crystal & space group & system & method & remark & result & observed \\
\hline
rutile TiO2 & P42/mnm & - & PBEsol & - & energy relative to the Pnma phase -34.78 meV per atom & - \\
ZrSi₇C₈ & #156 & - & GFN1-xTB (tight binding) & - & average volume per atom 12.0 Å³ per atom & - \\
Ti₄NbN₅ & #12 & biaxial ε∥ = -1%, (010) plane & PBEsol & - & average volume per atom 9.4 Å³ per atom & - \\
K₂NaGaAs₂ & #72 & biaxial ε∥ = -3%, (001) plane & PBEsol & doubtful & total (electronic + ionic) dielectric constant 13.3 & - \\
LiPdGaH₆ & #163 & - & PBEsol & - & average volume per atom 8.3 Å³ per atom & - \\
InLi7O4 & Pmmm & - & MACE-MPA-0 (machine-learned potential) & - & average volume per atom 11.6 Å³ per atom & - \\
GeHgSTe & P4/mmm & - & PBEsol & - & E_f -0.04 eV/atom & - \\
HfSn₃O₈ & #21 & - & mBJ & doubtful & harmonic mean of the directional hole effective masses 3.572 m_e & - \\
B2 NiAl & #221 & - & PBE & - & density of states within about 0.2 eV of the Fermi energy 0.428 states/eV per atom; average vF 7.200 10⁵ m/s; Hill-averaged shear modulus GH 71.06 GPa; Young's modulus E in the Hill approximation 185.8 GPa; elastic tensor component C11 204.9 GPa; elastic tensor component C12 138.6 GPa & shear modulus = 70 GPa (single crystal, aggregate average of measured single-crystal constants), Young's modulus = 206 GPa (B2), C11 = 204.6 GPa (single crystal), C12 = 135.4 GPa (single crystal) \\
MgCd₂TeO₆ & #225 & - & r2SCAN & - & average volume per atom 11.7 Å³ per atom & - \\
ordered MoS₁.₇₅Se₀.₂₅ & #156 & P = 2 GPa & GFN1-xTB (tight binding) & doubtful: it relaxed to a cell whose proportions differ from the given one's by over 8% & harmonic mean of the directional hole effective masses 0.996 m_e & - \\
Bi2RuAlO6 & R-3 & - & r2SCAN & - & density of states within about 0.2 eV of the Fermi energy 0.402 states/eV per atom; degree of spin polarisation around EF -99.86 %; largest local spin magnetic moment μ_spin 0.767 Bohr magnetons & - \\
ordered W₀.₈₇₅Mo₀.₁₂₅ & #115 & uniaxial strain ∥ [110]: -2% & TPSS & doubtful & density of states within about 0.2 eV of the Fermi energy 0.403 states/eV per atom & - \\
Li₁₆Ta₂As₈O & #148 & - & HSE06@PBE & - & calculated energy gap 2.29 eV & - \\
CdMnS₂ & #12 & - & PBEsol & - & magnetization M 0.00 μB/atom & - \\
TaVMoC₂ & #160 & - & WC & - & density of states within about 0.2 eV of the Fermi energy 0.650 states/eV per atom & - \\